{"formula": "fluorite-type PtGa2", "measured": "volume 17.21 Å³/atom (diffraction)", "xc": "r2SCAN", "volume [A^3/atom]": 17.4}
{"formula": "FePb2TaO6", "sg": "Fm-3m", "case": "(111)-plane biaxial strain: -2%", "xc": "PBEsol", "volume [A^3/atom]": 12.4}
{"formula": "Pt3Ni2Ge2Si3", "sg": "Cmmm", "xc": "PBE+D3(BJ)", "volume [A^3/atom]": 14.5}
{"formula": "TaW6", "sg": "Fmmm", "case": "(010)-plane biaxial strain: +2%", "xc": "EAM (force field)", "volume [A^3/atom]": 16.5}